Ga8AlInAs2P8 (C2, No. 5)
functional: PBE0
calculated band gap: 2.78 eV

SnO2 (tin dioxide) (C2/m, No. 12)
functional: r2SCAN
calculated band gap: 2.07 eV
experimental value: SnO2 (rutile, P42/mnm): band gap = 3.8 eV (powder, UV-vis-NIR diffuse reflectance)

Zr3RuFe2 (101) surface (P4/mmm, No. 123), 6.0 Å film
functional: r2SCAN
calculated band gap: 0.00 eV

Co4AgAl5 (110) surface (P4/mmm, No. 123), 6.0 Å film
functional: HSE06
calculated band gap: 0.00 eV

Mg3Ga2Al (010) surface (Ibam, No. 72), 14.2 Å film
functional: r2SCAN
calculated band gap: 0.00 eV

Sc4NS (010) surface (C2/m, No. 12), 5.0 Å film
functional: BEEF-vdW
calculated band gap: 0.00 eV

YGa6 (P4/nbm), (101) surface, 11.6 Å film
functional: HISS
calculated band gap: 0.00 eV

Fe3PtNi2 (P4/mmm)
functional: HSE06
calculated band gap: 0.00 eV